Simulation summary

PBE gives ordered Sc0.5In0.5N (space group R-3m) ((0001) in-plane biaxial strain of -1%) a wavenumber of the lowest-lying optical phonon at the Brillouin zone centre (negative if imaginary) of 128.3 cm-1 and a one-third of the trace of the high-frequency dielectric tensor of 9.118.
r²SCAN+rVV10 predicts that NbLiO3 (space group P21/c) (uniaxial strain ∥ [100]: -1.5%) has a calculated direct gap E_g,dir of 3.885 eV. As measured, unstrained NbLiO3 (R3c) has a smallest direct gap of 4.12 eV (optical absorption).
PBEsol predicts that TaNbP2 (space group Pmm2) has a DOS near E_F (about ±0.2 eV) of 0.197 states/eV per atom.
HSE06 gives ordered Sc0.25In0.75N (space group Pm-3m) ((001) in-plane biaxial strain of -4.5%) a calculated bandgap of 1.34 eV.
HSE06@PBE predicts that BaSrZr2O6 (space group Fm-3m) (+1.6% biaxial strain in the (111) plane, other dimensions held) has a calculated direct gap E_g,dir of 4.973 eV.
LDA gives ordered TiGaSn0.5Ge0.5 (space group P4mm) (remark: doubtful: it includes the strain energy of another functional's geometry) an E_f of -0.36 eV atom⁻¹.
PET-OMat-S (machine-learned potential) gives ordered MnS0.5Te0.5 (space group Pm) (uniaxial strain ∥ [100]: -0.75%) (remark: doubtful: it relaxed to a cell whose proportions differ from the given one's by over 8%) an atomic volume of 26.3 Å³/atom.
PBE+D3(BJ) predicts that BiSbTe3 (space group C2/m) has a unit-cell parameter a of 20.23 angstrom, a lattice constant b of 4.328 angstrom, a unit-cell edge length c of 7.510 angstrom, a density ρ of 7.264 g/cm³, a mean nearest-neighbour distance of 3.048 angstrom and an angle between the a and c axes of the conventional cell of 97.01 °.
r²SCAN+rVV10 predicts that Mn3RuN (space group C2) (remark: not the ground state) has a DOS near E_F (about ±0.2 eV) of 0.809 states/eV per atom, a spin polarization P close to the Fermi level of 12.44 % and a maximum site-projected spin moment of 2.778 μB.
PBEsol predicts that PbSi2Ge3 (space group C222) (+3% biaxial strain in the (010) plane) has a calculated bandgap of 0.00 eV.
PBEsol predicts that NiPt3Co2 (space group C2/m) ((001)-plane biaxial strain: -1.5%, cell clamped out of plane) has a mean nearest-neighbour distance of 2.559 angstrom, a minimum distance from Co to its nearest neighbors of 2.540 angstrom and a longest Co–neighbour distance in the first coordination sphere of 2.699 angstrom.
MACE-MPA-0 (machine-learned potential) predicts that Ba3ZrHf2O9 (space group P4/mmm) has a K_0 of 156 GPa.